Computed values

At the DFT-PBE level, KCuCrN2 [P-4m2, tetragonal] (on the lattice of KCuWN2) shows a D(E) averaged from about 0.2 eV below to about 0.2 eV above EF of 0.358 states/eV per atom, a degree of spin polarisation around EF of 99.98 % and a maximum atom-resolved spin moment of 2.715 Bohr magnetons.

At the DFT-PBE level, SnSe2 [I-42d] (remark: without LO-TO splitting) shows a highest Γ-point phonon frequency of 231 cm^-1.

According to DFT-PBE, A15 V3Sb [Pm-3n, cubic] (remark: doubtful) has a D(E) averaged from about 0.2 eV below to about 0.2 eV above EF of 0.592 states/eV per atom.

According to DFT-r2SCAN, ScPS4 [I-4, tetragonal] (remark: doubtful: it relaxed to a cell whose proportions differ from the given one's by over 8%) has an enthalpy of formation of -0.96 eV atom⁻¹.

At the DFT-PBEsol level, In4AlNP4 [R3m, rhombohedral] shows an enthalpy of formation of -0.09 eV atom⁻¹.

According to GW (G₀W₀@PBEsol), SiGe [Cm] has a computed energy gap of 0.92 eV. In the lab, Si0.5Ge0.5 (alloy, amorphous) shows an optical gap of 1.43 eV (film, hydrogenated a-Si,Ge:H, about 50 at.% Ge, magnetron sputtered, Tauc plot).

At the DFT-PBE level, TiCrC2 [Fd-3m, cubic] shows an atomic volume of 9.3 Å³ per atom.

At the DFT-PBE level, δ-WN shows a stiffness matrix element C13 of 256.8 GPa, a stiffness matrix element C33 of 704.5 GPa, a stiffness matrix element C44 of 112.5 GPa, a Poisson's ratio (Hill) of 0.307, a longitudinal sound speed in the polycrystalline material of 6.124 km s⁻¹ and a transverse sound velocity vt of the polycrystalline aggregate of 3.234 km s⁻¹.

According to DFT-HSE06, CuBiPCl [Pmn2_1, orthorhombic] has a computed energy gap of 0.95 eV.

According to PBE0, Ag2S [Cmcm, orthorhombic] (+2.4% biaxial strain in the (100) plane) has a computed energy gap of 2.48 eV. In the lab, unstrained Ag2S (P21/c) shows a band gap of 1.1 eV (approximate).

According to DFT-r2SCAN, W2Ta3 [Fmmm, orthorhombic] (-3% uniaxial strain along [100], other dimensions held) has a D(E) averaged from about 0.2 eV below to about 0.2 eV above EF of 0.790 states/eV per atom, a strain energy of 19.70 meV per atom and a tension-positive uniaxial stress of -12.77 GPa.

According to DFT-PBE, TaNbCo4 [F-43m] (-1% uniaxial strain along [001]) has a computed energy gap of 0.00 eV.

At the DFT (LDA) level, a sheet of SnS2 (+2% biaxial strain in its plane) shows a hole effective mass (harmonic mean over directions) of 0.472 m₀.

According to PET-MAD-S 1.6+D3(BJ) (machine-learned potential), MgZn3S4 [P3m1, trigonal] (on the lattice of CdZn3S4) has a Voigt–Reuss–Hill shear modulus of 29.19 GPa, an E_Hill of 76.07 GPa, a stiffness matrix element C11 of 106.2 GPa, a stiffness matrix element C12 of 47.33 GPa, a stiffness matrix element C13 of 36.69 GPa and a stiffness matrix element C33 of 126.0 GPa.

According to DFT-PBE, InGaP2 [P-4m2, tetragonal] has a unit-cell parameter a of 4.044 Å, a lattice constant c of 11.52 Å, a volumetric mass density of 4.345 g/cm³ and a nearest-neighbor distance averaged over all atoms of 2.465 Å.

At the DFT-PBEsol level, Li2AgCl3 [Immm] (+1.6% biaxial strain in the (100) plane) (remark: without LO-TO splitting) shows a highest Γ-point phonon frequency of 278 cm^-1.

According to DFT-PBEsol, Ni3Sn2In2 [C2/m, monoclinic] has an atomic volume of 17.5 Å³ per atom.

At the DFT-r2SCAN level, NiAs-type TiS (+2.25% biaxial strain in the (0001) plane, other dimensions held) shows a D(E) averaged from about 0.2 eV below to about 0.2 eV above EF of 0.743 states/eV per atom, an average Fermi velocity of 2.675 10⁵ m/s, a strain energy of 13.60 meV per atom and a half-trace of the in-plane stress tensor (compression negative) of 5.999 GPa.

At the DFT-r2SCAN level, Ge3Si [P-6m2, hexagonal] (+2% uniaxial strain along [0001]) shows an atomic volume of 22.4 Å³ per atom.

According to DFT-PBE, In2ScAlN4 [Pm, monoclinic] (on the lattice of In2GaAlN4) (remark: doubtful) has a hole effective mass (harmonic mean over directions) of 0.490 m₀.

At the DFT-PBE level, Tm2V17B2 [C2/m, monoclinic] shows an atomic volume of 14.8 Å³ per atom.

According to DFT-PBE, CdSnSiGeO7 [P1] (-2% biaxial strain in the (001) plane) has a strain energy of 7.041 meV per atom and a half-trace of the in-plane stress tensor (compression negative) of -4.239 GPa.

According to DFT-PBE, HfNbGe4 [F222, orthorhombic] has an atomic volume of 17.2 Å³ per atom.

At the DFT-PBEsol level, La2NiTiO6 [P4/mmm, tetragonal] shows a D(E) averaged from about 0.2 eV below to about 0.2 eV above EF of 0.182 states/eV per atom and a degree of spin polarisation around EF of 5.62 %.

At the DFT-PBEsol level, beta-Si3N4 (at 4 GPa) (remark: without LO-TO splitting) shows a highest Γ-point phonon frequency of 1060 cm^-1. In experiments on Si3N4 (beta, P63/m) at ambient pressure, the highest zone-centre phonon is 1045 cm⁻¹ (ceramic, 300 K, micro-Raman).

At the DFT-HSE06 level, LiAlTi2O6 [Pmm2, orthorhombic] shows a computed minimum direct band gap of 4.824 eV.

At the PBE+D3(BJ) level, TiReS2Te2 [P-6m2, hexagonal] shows a D(E) averaged from about 0.2 eV below to about 0.2 eV above EF of 0.916 states/eV per atom.

According to DFT-PBEsol, AlSc4N5 [I4/m, tetragonal] (-0.75% uniaxial strain along [001]) has an atomic volume of 10.6 Å³ per atom.

At the DFT-PBEsol level, Ga3Sc2Sb5 [Imm2, orthorhombic] (on the lattice of Ga3Al2Sb5) shows a computed minimum direct band gap of 0.507 eV.

At the rigid-ion Morse (force field) level, TiSiO4 [Pmn2_1, orthorhombic] shows an atomic volume of 9.4 Å³ per atom.

At the SCAN level, WCr7 [P2/m, monoclinic] shows a computed energy gap of 0.00 eV.

According to SevenNet-l3i5 (machine-learned potential), perovskite-type YRh3B has an atomic volume of 15.0 Å³ per atom. As measured, it has a volume of 14.44 Å³/atom (diffraction).